{"compound": "intermetallic PdSn₂", "space_group": "Fm3̄m", "system": "-3% uniaxial strain along [001]", "method": "PBEsol", "volume [Å³ per atom]": 22.2, "experiment": "unstrained PdSn2 (I41/acd): volume 21.37 Å³/atom (diffraction)"}
{"compound": "Fr2MoAgI6", "space_group": "Fm-3m", "method": "r²SCANh", "volume [Å³ per atom]": 40.7}
{"compound": "PbMgGeO₄", "space_group": "Pmc2₁", "method": "r²SCAN+rVV10", "volume [Å³ per atom]": 12.7}
{"compound": "Ca2AuO2Br", "space_group": "R-3m", "method": "PBEsol", "volume [Å³ per atom]": 19.4}
{"compound": "GaAl₄Sb₅ (gallium aluminum antimonide)", "space_group": "I4̄", "method": "PBEsol", "volume [Å³ per atom]": 29.1}
{"compound": "Ti2Ge", "space_group": "P63/mmc", "method": "LDA", "volume [Å³ per atom]": 14.8}
{"compound": "AuRb₄HCl₂", "space_group": "P2/m", "method": "r2SCAN", "volume [Å³ per atom]": 36.2}
{"compound": "L12 PbPt₃", "method": "rVV10", "volume [Å³ per atom]": 18.3, "experiment": "volume 16.71 Å³/atom (diffraction)"}
{"compound": "Ba₄Zn₂Bi₃P (barium zinc bismuth phosphide)", "space_group": "Cm", "method": "r2SCAN", "volume [Å³ per atom]": 35.7}
{"compound": "CaPtPb₂O₆ (calcium platinum lead oxide)", "space_group": "Cmmm", "system": "+1.5% uniaxial strain along [100]", "method": "PBEsol", "volume [Å³ per atom]": 14.2}
{"compound": "intermetallic BaAu₂GaIn", "space_group": "F222", "method": "r²SCAN+SOC", "volume [Å³ per atom]": 24.6}
{"compound": "AuAgCs₄PAs", "space_group": "Cm", "method": "PBEsol", "volume [Å³ per atom]": 34.0}
{"compound": "Pt₁₀SiGe", "space_group": "P1̄", "method": "MACE-MPA-0 (machine-learned potential)", "volume [Å³ per atom]": 15.5}
{"compound": "BiSb3Se6", "space_group": "Cm", "method": "LDA", "volume [Å³ per atom]": 26.7}
{"compound": "HfO₂ (hafnium oxide)", "space_group": "Pbcn", "method": "MACE-MPA-0 (machine-learned potential)", "volume [Å³ per atom]": 12.4, "experiment": "HfO2 (P21/c): volume 11.53 Å³/atom (diffraction)"}
{"compound": "NiAs-type ScTe", "space_group": "P6₃/mmc", "system": "+1% biaxial strain in the (11-20) plane", "method": "LDA", "volume [Å³ per atom]": 24.2}
{"compound": "Cd₂PbO₄ (cadmium lead oxide)", "space_group": "C2/m", "method": "AM05", "volume [Å³ per atom]": 14.6}
{"compound": "Hf₂ZrTi₃N₆ (hafnium zirconium titanium nitride)", "space_group": "C2/m", "system": "at 9 GPa", "method": "r2SCAN", "volume [Å³ per atom]": 10.3}
{"compound": "intermetallic Cr₂Mn₃Al", "space_group": "P4/mmm", "system": "-1.5% biaxial strain in the (001) plane", "method": "MACE-MPA-0 (machine-learned potential)", "volume [Å³ per atom]": 11.5}
{"compound": "CdGdPtGe2", "space_group": "I-4m2", "method": "SevenNet-l3i5 (machine-learned potential)", "volume [Å³ per atom]": 20.2}
{"compound": "La2AlGaO6", "space_group": "R-3", "method": "HSE06", "volume [Å³ per atom]": 11.3}
{"compound": "TaCs₃Se₂Po₂", "space_group": "Fmm2", "method": "PBEsol", "volume [Å³ per atom]": 44.7}
{"compound": "InAlSb2", "space_group": "R3m", "method": "LDA", "volume [Å³ per atom]": 31.0}
{"compound": "InLuSi₂O₇", "space_group": "C2", "method": "r2SCAN", "volume [Å³ per atom]": 12.3}